Calculated properties

compound & symmetry & theory & E$_{f}$ [eV per atom] & lab value \\
\hline
NiH2 & Fm-3m & r2SCAN & 0.06 & - \\
LaNb3O6 & P-62m & r2SCAN & -2.99 & - \\
Pr$_{2}$Zn$_{4}$AsSe$_{3}$S$_{2}$ & R3m, no. 160 & PBEsol & -1.06 & - \\
Ni$_{15}$Zn$_{4}$As & P4/mmm, no. 123 & r2SCAN & -0.12 & - \\
HfTiNb$_{2}$O$_{6}$N$_{2}$ & P-1, no. 2 & r2SCAN & -2.74 & - \\
TiBr2 & P63/mmc & r²SCAN+D4 & -1.33 & TiBr2 (P-3m1): formation enthalpy -407 kJ/mol (298 K) \\
ScTiB4 & Pmmm & r2SCAN & -0.99 & - \\
copper molybdate (CuMoO$_{4}$) & Cm, no. 8 & r2SCAN & -1.56 & CuMoO4 (P-1): formation enthalpy -225 kcal/mol (298 K) \\
CaLaC4 & I41/amd & r2SCAN & -0.23 & - \\
Ga11O15N & P1 & HSE06 & -1.81 & - \\
ZnGa$_{2}$GeN$_{4}$ & Pmc2$_{1}$, no. 26 & r2SCAN & -0.47 & - \\
cesium iodide (CsI) & Fm-3m, no. 225 & r2SCAN & -1.77 & CsI (Pm-3m): formation enthalpy -346.6 kJ/mol (298.15 K, evaluated thermochemical data) \\